matlockite-type BaFI was studied in r²SCAN+D4, where its calculated band gap equals 4.3 eV.
Within WC, L10 AuCu(110) (8.1 Å film) is found to have a calculated band gap of 0.0 eV.
galena (PbS) in Fm-3m, #225 was studied in HSEsol, where its calculated band gap equals 0.8 eV. Experiment gives it a band gap of 0.42 eV (NaCl type, 300 K, direct).
rutile HfO2(001) (9.6 Å film) was studied in vdW-DF-C09, where its calculated band gap equals 4.0 eV. In experiments on bulk HfO2 (phase not stated), the band gap is 5.68 eV (approximate value).
Within PBE0@PBE, a sheet of CdZnCl4 in P2/m (2 layers) is found to have a calculated band gap of 6.0 eV.
The (110) surface of cristobalite-like GeSe2 in I-42d (8.1 Å film) was studied in HSE06@PBE, where its calculated band gap equals 2.4 eV. As measured, bulk GeSe2 (amorphous) has an optical gap of 2.25 eV.
Al3GaN4 in P-43m was studied in DFT-r2SCAN, where its calculated band gap equals 4.0 eV. As measured, Al0.75Ga0.25N (alloy, wurtzite, P63mc) has a band gap of 5.25 eV (film, 300 K, deep-UV photoluminescence).
Within DFT-PBEsol, a (001) film of Pt2GeSi (about 11 Å thick (on the ordered crystal's own axes), with C for the outermost Si) is found to have a calculated band gap of 0.0 eV.